First-principles data

Crystal  Space group  experimental value  Method  Volume [Å³ per atom]
Na5BiO5  C2/m, no. 12  -  DFT-r2SCAN  13.7
6R-calcium digermanide  R-3m, no. 166  -  DFT-r2SCAN  23.4
La3Cu4Si4  Immm, no. 71  -  DFT-r2SCAN  19.4
La4Pd2O  I4/mmm, no. 139  -  DFT-r2SCAN  26.2
K2CoCl2F4  C2/m, no. 12  -  r²SCAN+U  18.5
Mn6O5F7  P1  -  r²SCAN+U  11.5
Y3Co4Al4  I-43m, no. 217  -  DFT-r2SCAN  17.5
NiSi  Pmmn  NiSi (Pnma): volume = 12.10 Å³/atom (diffraction)  DFT-r2SCAN  11.3
SrMg2Ga6  Immm, no. 71  -  DFT-r2SCAN  20.9
Na2LiB5P2O14  P21/m, no. 11  -  DFT-r2SCAN  11.8
yttrium borate (YBO3)  Ama2, no. 40  YBO3 (Cmcm): volume = 10.89 Å³/atom (diffraction)  DFT-r2SCAN  11.8
SrSnS2  P21/c, no. 14  -  r²SCAN+rVV10  26.0
MgPt2  Pnma  -  DFT-r2SCAN  15.4
Li4Mg2HgGa  P-4m2, no. 115  -  DFT-r2SCAN  17.7
Rb2KAlP2  Ibam, no. 72  -  r²SCAN+rVV10  29.7
CsCaMnCl5  C2/c, no. 15  -  r²SCAN+U+rVV10  31.7
K2Tl2PtO6  C2/m  -  DFT-r2SCAN  16.1
Sc3PdAuIn3  P-6, no. 174  -  DFT-r2SCAN  20.7
CaPdAs  P-6m2, no. 187  -  DFT-r2SCAN  21.2
Ca2WMoO6  C2/m, no. 12  -  r²SCAN+U  12.3
Li3CuAl2O6  C2/m, no. 12  -  DFT-r2SCAN  8.2
Li3Fe2RhO6  C2/m, no. 12  -  r²SCAN+U  9.2
BaMg4AgIn2  R-3m, no. 166  -  DFT-r2SCAN  26.2
Ba2AuGe  Cmcm, no. 63  -  DFT-r2SCAN  35.7